DFT results

r2SCAN gives RuCo2Ag (space group P3m1) a density of states within about 0.2 eV of the Fermi energy of 0.764 states/eV per atom, an average band velocity magnitude at EF of 3.590 10⁵ m/s, a spin polarization near the Fermi level of -26.69 % and a maximum atom-resolved spin moment of 1.995 μB.

r2SCAN+SOC gives TiZrCu2 (space group P4mm) a calculated electronic band gap of 0.0 eV.

r2SCAN predicts that LiAg2Ge (space group Fm-3m) has a V/N of 16 Å³ per atom. Measurements on LiAg2Ge (Fm-3m) find a volume of 15.82 Å³/atom (diffraction).

LDA predicts that Mg2Ga2S5 (space group P-3m1) has a lowest optical phonon frequency at Γ (imaginary shown as negative) of 43.34 cm⁻¹.

HSE06 gives tetragonal LuSi2TaO8 (space group I-4m2) a calculated electronic band gap of 5.2 eV.

PBEsol predicts that tetragonal NaBVO4 (space group I-4) has a lowest optical phonon frequency at Γ (imaginary shown as negative) of 130.4 cm⁻¹.

mBEEF gives orthorhombic Sr2AgGa intermetallic (space group Amm2) an enthalpy of formation of -0.4 eV atom⁻¹.

PET-OMat-S (machine-learned potential) gives trigonal PtAuNi2Si2 (platinum gold nickel silicide) (space group P3m1) (remark: without LO-TO splitting) a highest-frequency Γ mode without LO–TO splitting of 373 cm⁻¹.

PET-OMAD-S (machine-learned potential) predicts that L11 PtCu (space group R-3m) ((11-20) in-plane biaxial strain of +3%) (remark: without LO-TO splitting) has a highest-frequency Γ mode without LO–TO splitting of 207 cm⁻¹.

rev-vdW-DF2 gives enargite (Cu3AsS4) ((100) biaxial strain, ε∥ = +1%, ε⊥ = 0) a calculated electronic band gap of 0.0 eV. Experiment gives unstrained Cu3AsS4 (Pmn21) a band gap of 1.24 eV.

r2SCAN predicts that rhombohedral ZnSnCl6 (zinc tin chloride) (space group R-3) (same cell size and shape as CdSnCl6) has a lowest optical phonon frequency at Γ (imaginary shown as negative) of 45.53 cm⁻¹.

LAK predicts that orthorhombic CaIrAg intermetallic (space group Imma) (remark: doubtful: it includes the strain energy of another functional's geometry) has an enthalpy of formation of -0.2 eV atom⁻¹.

SOGGA gives delafossite CuInO2 (space group R-3m) (+2.4% shear, axes [0001] and [1-100]) an E_strain of 0.403 meV atom⁻¹ and a shear stress τ of 0.387 GPa.

SevenNet-l3i5 (machine-learned potential) gives tetragonal La2Rh4NiPtB2 (space group I4/mmm) a lowest optical phonon frequency at Γ (imaginary shown as negative) of -33.58 cm⁻¹.

Hartree-Fock predicts that rhombohedral Ga3AlAs2Sb2 (space group R3m) (ε_[1-100] = -2%, uniaxial) has a calculated lowest direct bandgap of 5.549 eV.

r2SCAN predicts that rhombohedral MgZn4Se2Te3 (space group R3m) (ε_[1-100] = +1%, uniaxial) (remark: without LO-TO splitting) has a highest-frequency Γ mode without LO–TO splitting of 302 cm⁻¹.

PET-MAD-S 1.6 (machine-learned potential) predicts that tetragonal RhCu4 intermetallic (space group I4/mmm) has an incompressibility of 151 GPa.

PBEsol+D3 predicts that orthorhombic Mg2TeSe (space group Pmc21) (remark: doubtful: it includes the strain energy of another functional's geometry) has a mixing energy relative to MgTe and MgSe in the P63mc structure of 9.995 meV atom⁻¹.

PBEsol gives InAlTe2 (space group Cc) a calculated density of 5.511 g cm⁻³, a mean distance to the closest neighbouring atom of 2.787 angstrom, a lattice parameter a of 10.60 angstrom, a b-axis length of 8.460 angstrom, a cell length c of 6.984 angstrom and a lattice parameter β (conventional cell) of 130.2 °.

MACE-MPA-0 (machine-learned potential) predicts that orthorhombic Ba2ScO3 (barium scandium oxide) (space group Immm) (+1.5% strain along [001], no Poisson relaxation) has a lowest optical phonon frequency at Γ (imaginary shown as negative) of 64.54 cm⁻¹.

rVV10 predicts that trigonal HfPt2Se3Te3 (space group P3m1) has a lowest optical phonon frequency at Γ (imaginary shown as negative) of 21.97 cm⁻¹.

Stillinger-Weber (force field) gives monoclinic Hg4STe3 (space group Cm) a Debye temperature derived from elastic moduli of 147.0 K.

WC gives cubic MnRuPtAl intermetallic (space group F-43m) a density of states within about 0.2 eV of the Fermi energy of 0.592 states/eV per atom, an average band velocity magnitude at EF of 1.846 10⁵ m/s, a spin polarization near the Fermi level of 96.41 % and a maximum atom-resolved spin moment of 3.313 μB.

r2SCAN predicts that hexagonal K4Na2AsP (space group P-6m2) (remark: without LO-TO splitting) has a highest-frequency Γ mode without LO–TO splitting of 173 cm⁻¹.

PET-OMat-S+D3(BJ) (machine-learned potential) gives chalcostibite CuSbS2 ((100) in-plane biaxial strain of +1.2%) an E_strain of 2.333 meV atom⁻¹ and a mean in-plane stress (negative in compression) of 1.512 GPa.

PBEsol predicts that trigonal Cs2Mg2Si2O7 (space group P-31m) has a polycrystalline shear modulus in the Voigt-Reuss-Hill approximation of 57.35 GPa, an isotropic Young's modulus in the Voigt–Reuss–Hill (VRH) scheme of 146.4 GPa, a C11 of 199.0 GPa, a C12 of 82.20 GPa and a C13 of 41.89 GPa.

r2SCAN+D3(BJ) predicts that tetragonal Sr2NbO4 (strontium niobium oxide) (space group I4/mmm) has a calculated electronic band gap of 0.0 eV.

PBEsol predicts that monoclinic SrCa5O6 (strontium calcium oxide) (space group C2/m) ((001) in-plane biaxial strain of -1.5%) (remark: without LO-TO splitting) has a highest-frequency Γ mode without LO–TO splitting of 482 cm⁻¹.

PBEsol gives monoclinic Li2BiAsO6 (space group C2) an enthalpy of formation of -1.4 eV atom⁻¹.

MACE-MPA-0 (machine-learned potential) gives orthorhombic Ta2TiW3 intermetallic (space group Cmmm) (remark: without LO-TO splitting) a highest-frequency Γ mode without LO–TO splitting of 209 cm⁻¹.

r2SCAN+rVV10+SOC gives monoclinic Hf2SnSe5Te (space group Cm) a V/N of 27 Å³ per atom.

r2SCAN predicts that hexagonal ScW2B6 (scandium tungsten boride) (space group P6/mmm) (remark: doubtful) has a density of states within about 0.2 eV of the Fermi energy of 0.352 states/eV per atom.